(100)-oriented ordered PbS0.5Se0.5 surface (Pmn21, No. 31), 6.4-Å-thick slab by GGA-PBEsol -> surface energy 0.51 J/m2
L-FOSb (Pnma, No. 62), neutral antimony vacancy (VSb), calculated in a cell of 24 atoms by PBE+D3(BJ) -> net spin moment of the cell 0.999 μB, largest spin moment on one atom 0.266 μB
CdSeTeZn (R3m, No. 160), indium on the cadmium site (InCd), 1 out of 7 by GGA-PBEsol -> substitution energy 0.96 eV
OP4Y4Zn (P-43m, No. 215), chlorine on the oxygen site (ClO), 1 out of 4 by GGA-PBEsol -> lattice constant a 5.884 Å, mean distance from the doped site to its 4 nearest neighbours 2.506 Å, change in volume per atom 2.047 %
(010)-oriented AgCuS surface (Cmcm, No. 63), 10.3-Å-thick slab by GGA-PBE -> mean distance to the nearest neighbour 2.288 Å, distance between the film's outermost nuclei 9.356 Å, shortest distance between two atoms 2.142 Å
Ni2SiTeY2 (R3m, No. 160), hafnium on the yttrium site (HfY) (site 1 of 2), 1 out of 8 by rev-vdW-DF2 -> calculated widest gap near the Fermi level 0.297 eV, calculated gap between filled and empty levels 0.000 eV
GeMg4N8SiSn2 (P1, No. 1) by GGA-PBEsol -> energy of mixing from Mg2SnSiN4 and Mg2SnGeN4 in the Pc structure 0.812 meV/atom
cubic CaRuO3 (Pm-3m) by GGA-PBE -> lattice constant a 3.917 Å, density 5.228 g/cm³, mean distance to the nearest neighbour 2.120 Å, mean distance from Ca to its 12 nearest neighbours 2.769 Å
CGeSi2 (Cm, No. 8), neutral silicon vacancy (VSi) (site 1 of 6), 36-atom cell, μi = μi(pure element) by PBE+D3(BJ) (remark: doubtful: it includes the strain energy of another functional's geometry) -> formation energy 0.04 eV
NaPt3B (P6/mmm), neutral B interstitial, 30-atom cell by GGA-PBEsol -> density of states within about 0.4 eV of the Fermi level 0.252 states/eV per atom
Mo, indium at a substitutional site (InMo), 1 out of 32 by GGA-PBEsol -> substitution energy 0.87 eV
F3In (R-3c, No. 167) by r²SCAN (remark: doubtful) -> lattice constant a 5.298 Å, lattice constant c 14.60 Å; vs experimental value: a = 5.41, c = 14.377 Å (diffraction)